CdHgTe2 in P3m1 (2 + 2 superlattice) was studied in HSE06, where its cell volume per atom equals 35.4 Å³/atom.

Within PBEsol, Cu3In in I4/mmm is found to have a cell volume per atom of 13.6 Å³/atom.

NaTmS2 in R-3m was studied in PBEsol, where its cell volume per atom equals 21.6 Å³/atom. Experiment gives NaTmS2 (R-3m) a volume of 21.88 Å³/atom (293 K, diffraction).

Within PBEsol+DMFT, CuNi in P-3m1 (4 + 4 superlattice) is found to have a largest persistent d-electron local moment in the paramagnet of 0.324 μB, a highest instantaneous on-site magnetic moment of the d electrons of 1.034 μB and a quasiparticle mass renormalisation of 2.172.

Within rev-vdW-DF2, Ge4SeSTe2 in Pm (1 + 1 superlattice) is found to have a median optical transition energy of 2.383 eV.

Within r²SCAN+D3(BJ), HfZrI4Cl2 in Pm (2 + 2 superlattice) is found to have a ρ_calc of 4.949 g cm⁻³, a mean nearest-neighbour distance of 2.707 angstrom, a cell length a of 7.173 angstrom, a unit-cell parameter b of 12.64 angstrom, a c-axis lattice parameter of 7.181 angstrom and a lattice angle β of the conventional cell of 119.1 degrees.

Within HSE06, Rb2ZrI6 in Fm-3m is found to have a theoretical energy gap of 2.70 eV.

CoNiSi2 in Pmm2 (3 + 3 superlattice) was studied in PBEsol, where its net magnetic moment μ equals 0.08 Bohr magnetons per atom.